First-principles data

DFT-r2SCAN run on rhombohedral ordered Ga₀.₂₅Al₀.₇₅N (R-3m, no. 166) finished: theoretical minimum direct band gap = 4.633 eV [lab value: Ga0.25Al0.75N (alloy, P63mc): band gap 5.2 eV (film, doped, 295 K, photoluminescence)]
SCAN+rVV10 run on triclinic AgInSe₂SnTe₂ (P1, no. 1) finished: harmonic average of the effective mass of holes over crystal directions = 0.190 m_0, formation energy referenced to the I-4 phases of AgInSnTe₄ and AgInSnSe₄ = 5.700 meV atom⁻¹
r2SCAN-L run on tetragonal Ga₂Ni₃W (P4/mmm, no. 123) finished: formation energy from the elements = -0.2 eV atom⁻¹
HSEsol run on rhombohedral Br₆Cu₂Mo (R-3, no. 148), -2.4% (0001) biaxial strain finished: magnetic moment per atom = 0.2 μB per atom
DFT-r2SCAN run on trigonal AsGa₆N₅ (P31m, no. 157) finished: ρ_calc = 6.062 g cm⁻³, mean nearest-neighbor separation = 1.993 Å, lattice parameter a = 5.746 Å, length of lattice vector c = 5.397 Å, average first-shell bond length around the Ga site = 1.980 Å
optPBE-vdW run on triclinic AgCuGeHgSe₃Te (P1, no. 1) finished: mean atomic volume = 28 Å³ per atom
PET-OMAD-S (machine-learned potential) run on cubic RuSn (Pm-3m, no. 221) finished: B0 = 174 GPa
AM05 run on tetragonal In₂NiPd (P4/mmm, no. 123) finished: formation energy from the elements = -0.3 eV atom⁻¹
DFT-r2SCAN run on Li3Tl (Fm-3m), at 3 GPa (remark: without LO-TO splitting) finished: highest Γ-point phonon frequency = 386 cm-1
PET-OMAD-S (machine-learned potential) run on trigonal LaNi₂ScSn₂ (P-3m1, no. 164), under 3 GPa pressure finished: mean atomic volume = 20 Å³ per atom
PET-OMat-S (machine-learned potential) run on orthorhombic Ca₂O₃Zn (Cmc2₁, no. 36) finished: lowest zone-centre optic mode frequency (negative when imaginary) = 127.4 cm-1, isotropic average of the lattice thermal conductivity tensor at 300 K = 9.853 W m⁻¹ K⁻¹, mean phonon thermal conductivity κph at 300 K, excluding phonon-isotope scattering = 10.01 W m⁻¹ K⁻¹
DFT-HSE06 run on orthorhombic ordered HgS₀.₄Te₀.₆ (Imm2, no. 44) finished: theoretical bandgap = 0.0 eV
DFT-HSE06 run on orthorhombic AuCsCuTe₂ (Cmme, no. 67) (remark: doubtful: it relaxed to a cell whose proportions differ from the given one's by over 8%) finished: B0 = 10 GPa
r2SCAN+D3(BJ) run on COS (R3m) finished: lowest zone-centre optic mode frequency (negative when imaginary) = 103.5 cm-1
PET-MAD-S 1.6 (machine-learned potential) run on In4NP2As (R3m), at 6 GPa finished: mean atomic volume = 22 Å³ per atom
DFT-HSE06 run on orthorhombic BrClCuLi₄N (Imm2, no. 44), +1% (010) biaxial strain finished: theoretical minimum direct band gap = 2.498 eV